r2SCAN meta-GGA run on Ag2SiS3 in P21/c, ε_[010] = +1%, uniaxial finished: electron effective mass = 0.27 electron masses
PET-MAD-S 1.6 (machine-learned potential) run on Cu2PtSc2 in I4/mmm finished: shear modulus (Hill average) = 45.37 GPa, Young's modulus (Hill average) = 120.1 GPa, elastic constant C11 = 143.3 GPa, elastic constant C12 = 104.1 GPa, elastic constant C13 = 87.43 GPa, elastic constant C33 = 176.7 GPa
r²SCAN+rVV10 run on NbTaSnTe6 in Cm finished: volume = 29.1 Å³ per atom
rev-vdW-DF2 run on TaTe2 in P63/mmc finished: volume = 26.6 Å³ per atom; vs experimental value: TaTe2 (C2/m): volume 26.32 Å³/atom (diffraction)
r2SCAN meta-GGA run on Ca2MnO3 in Immm, +2.4% uniaxial strain along [010] finished: lattice constant a = 3.282 Å, lattice constant b = 4.832 Å, lattice constant c = 9.823 Å, density = 3.904 g/cm³, mean distance to the nearest neighbour = 2.279 Å, shortest distance from O to its first shell of neighbours = 2.249 Å
r2SCAN meta-GGA run on Pt in R-3m, biaxially strained by -1% in the (0001) plane finished: volume = 15.2 Å³ per atom; vs experimental value: unstrained Pt (Fm-3m): volume 15.09 Å³/atom (diffraction)
EAM (force field) run on FeAu9Cu2 in P4/mmm (remark: without LO-TO splitting) finished: highest zone-center phonon = 178 cm⁻¹
B3PW91 run on Mg2PbSe2Te in Immm, ε_[001] = +1.5%, uniaxial finished: theoretical band gap = 1.45 eV
LDA (VWN) run on AlNiPdHf in P-6m2 finished: density of states within about 0.2 eV of the Fermi level = 0.606 states/eV per atom
r2SCAN meta-GGA run on NiPtIr4 in Pm finished: volume = 14.0 Å³ per atom
r²SCAN+rVV10 run on C10H8ClP3 in P-1 (remark: doubtful: it includes the strain energy of another functional's geometry) finished: formation energy = 0.07 eV per atom
r²SCAN-L run on Sn5Zn2Se3Te4 in Imm2 (remark: doubtful: it includes the strain energy of another functional's geometry) finished: formation energy = -0.27 eV per atom
MS1 run on MgZr3N in Pm-3m finished: density of states within about 0.2 eV of the Fermi level = 0.474 states/eV per atom
HSE06 hybrid DFT run on MgPo in F-43m finished: theoretical band gap = 1.82 eV
r2SCAN meta-GGA run on CrCu2ZnN in P4/mmm finished: magnetic moment = 0.60 μB per atom
CHGNet 0.3.0 (machine-learned potential) run on CoGaF6 in R-3, +1.5% uniaxial deformation along [0001], cell otherwise fixed finished: energy relative to the unstrained cell = 0.586 meV/atom, uniaxial stress, positive in tension = 0.988 GPa
PET-MAD-S 1.6 (machine-learned potential) run on Bi2InS4I in C2/m, -1.5% biaxial strain in the (001) plane finished: energy relative to the unstrained cell = 3.088 meV/atom, mean in-plane stress, positive in tension = -1.228 GPa
HSE06 hybrid DFT run on SnFe2Zr in Fm-3m finished: theoretical smallest direct gap = 1.726 eV
MACE-MPA-0 (machine-learned potential) run on ScTe in P63/mmc, -0.75% biaxial strain in the (10-10) plane finished: volume = 25.3 Å³ per atom; vs experimental value: unstrained ScTe (P63/mmc): volume 24.71 Å³/atom (293 K, diffraction)
r2SCAN meta-GGA run on GaAgOS in P21/c finished: formation energy = -1.03 eV per atom
MACE-MPA-0 (machine-learned potential) run on ordered Mg0.5Zn0.5Se0.25Te0.75 in P-4m2 finished: elastic constant C44 = 22.00 GPa, Poisson's ratio (Hill average) = 0.326, longitudinal speed of sound in a polycrystal = 3.841 km/s, transverse speed of sound in a polycrystal = 1.954 km/s, elastic Debye temperature = 208.7 K
r²SCAN+rVV10 run on MoO3 in Cmcm finished: theoretical smallest direct gap = 1.216 eV; vs experimental value: MoO3 (orthorhombic alpha-MoO3, Pnma): smallest direct gap 3.2 eV (nanostructure, diffuse reflectance spectroscopy)
r2SCAN meta-GGA run on GeSi7 in Cm, +1.6% biaxial strain in the (010) plane finished: theoretical smallest direct gap = 1.052 eV
optB88-vdW run on TaPtS2Se2 in P2/m, at 8 GPa finished: density of states within about 0.2 eV of the Fermi level = 0.569 states/eV per atom
DD-RSH-CAM run on Rb2TaNbO6 in Imm2, +2.25% shear strain between [010] and [100] finished: theoretical smallest direct gap = 4.776 eV
LAK run on V2MoSn in Ama2, +1.5% biaxial strain in the (010) plane (remark: doubtful: the average over energy may be far from the value at the Fermi level itself, and can even change the other way) finished: density of states within about 0.2 eV of the Fermi level = 0.484 states/eV per atom
r²SCAN+rVV10 run on CaH2S2 in P-3m1 finished: bulk modulus = 21 GPa
r2SCAN meta-GGA run on Sr2Ge3Se8 in C2/m, at 1 GPa finished: volume = 26.5 Å³ per atom
r2SCAN meta-GGA run on WUN4 in P4/mmm, biaxially strained by +1% in the (001) plane finished: lattice constant a = 3.632 Å, lattice constant c = 5.041 Å, density = 11.94 g/cm³, mean distance to the nearest neighbour = 2.187 Å, shortest distance from N to its first shell of neighbours = 2.174 Å, longest distance from N to its first shell of neighbours = 2.648 Å
BEEF-vdW run on Zr6LuSc in P-6m2 finished: formation energy = 0.00 eV per atom
DFT (PBEsol) run on ZnCo2Sc3 in P4/mmm finished: elastic Debye temperature = 400.1 K
HSE06 hybrid DFT run on ordered InAl0.5Ga0.5Se3 in P1, +2.25% uniaxial deformation along [001], cell otherwise fixed finished: mean distance to the nearest neighbour = 2.416 Å, shortest distance from Se to its first shell of neighbours = 2.323 Å, longest distance from Se to its first shell of neighbours = 2.657 Å